First-principles data

| Compound | Symmetry | Case | measured | Theory | Remark | Result |
|---|---|---|---|---|---|---|
| alpha-quartz SiO2 | P3_221, #154 | under an applied pressure of 12 GPa | SiO2 (P42/mnm) at ambient pressure: optical gap 8.75 eV (single crystal, 290 K, optical absorption threshold) | MS2 | - | computed smallest direct gap 7.125 eV |
| In4Ga2P3Bi3 | Pmm2, #25 | - | - | r2SCAN+D4 | - | density of states within about 0.4 eV of the Fermi level 0.089 states/eV per atom |
| P2SSe2 | C2/m, #12 | - | - | rVV10 | - | lowest optical phonon at the zone centre (negative if imaginary) -65.89 cm⁻¹ |
| BaCu2SiTe3Se | Cm, #8 | - | - | HSE06 | - | mean electron effective mass 0.39 m_e |
| VNO2F6 | Cmmm, #65 | - | - | HSE06+D3(BJ) | doubtful | mean electron effective mass 7.80 m_e |
| Sn2Ge2S3Se | Cm | +1% biaxial strain in the (001) plane | - | PET-OMat-S (machine-learned potential) | without LO-TO splitting | highest zone-center phonon frequency 238 cm-1 |
| Pt4InSn7 | P-43m | - | - | PET-OMAD-S (machine-learned potential) | - | volume 22.2 Å³/atom |
| PtAl4 | R-3m, #166 | - | - | BEEF-vdW | - | volume 16.1 Å³/atom |
| n = 3 Ruddlesden–Popper Sr4Ti3O10 | - | (001) biaxial strain, ε = -1% | unstrained Sr4Ti3O10 (I4/mmm): static permittivity 76.1 (ceramic, at 2.2 GHz) | PBEsol | - | static dielectric constant 122.2 |
| ZrW2O8 | P-3m1, #164 | - | - | vdW-DF-C09 | - | hole mass (harmonic mean over directions) 4.259 m_e |
| Ga5SbAs4 | I-4, #82 | - | - | LDA | - | bulk modulus 69 GPa |
| Cs2PbCl2At2 | I4/mmm, #139 | under an applied pressure of 6 GPa | - | HSE06 | - | computed smallest direct gap 2.499 eV |
| Al2PtPd | P4/mmm, #123 | - | - | HSE06 | - | lowest optical phonon at the zone centre (negative if imaginary) 70.39 cm⁻¹ |
| HfTiZrSn | P4mm, #99 | constrained to the HfTiNbSn lattice | - | PBEsol+DMFT | - | computed band gap 0.00 eV |
| BeZnSeTe | P3m1, #156 | - | - | r2SCAN | - | volume 22.7 Å³/atom |
| RbLi2Bi | Pmmn, #59 | - | - | r2SCAN | - | highest zone-centre vibration of the computed cell 378.6 cm⁻¹ |
| tetragonal Fe2B | I4/mcm | - | ordered moment 1.9 μB (tetragonal CuAl2-type, for Fe) | LDA | - | density of states within about 0.2 eV of the Fermi level 0.742 states/eV per atom; spin polarisation near the Fermi level -27.42 %; largest spin moment on one atom 2.085 μB |
| CoPt2 | Immm | - | - | EAM (force field) | without LO-TO splitting | highest zone-center phonon frequency 216 cm-1 |
| Ga5AlN4As2 | P3m1, #156 | - | - | r2SCAN | without LO-TO splitting | highest zone-center phonon frequency 640 cm-1 |
| YTaGa | P4/nmm, #129 | - | - | SevenNet-l3i5 (machine-learned potential) | without LO-TO splitting | highest zone-center phonon frequency 189 cm-1 |
| stannite Cu2HgSnS4 | - | (001) biaxial strain, ε = -0.75% | - | PBEsol | without LO-TO splitting | highest zone-center phonon frequency 339 cm-1 |
| Hf2Cr3Mn | R-3m, #166 | - | - | HSE06 | - | computed band gap 0.00 eV |
| MoCr7 | I4/mmm | +2% biaxial strain in the (001) plane, other dimensions held | - | r2SCAN | - | mean distance to the nearest neighbour 2.510 Å; shortest distance from Mo to its first shell of neighbours 2.544 Å; longest distance from Mo to its first shell of neighbours 2.544 Å |
| Na2TlBiI6 | R3 | - | - | r2SCAN+D4 | - | mean electronic relative permittivity 4.595; long-wavelength refractive index (mean over directions) 2.144 |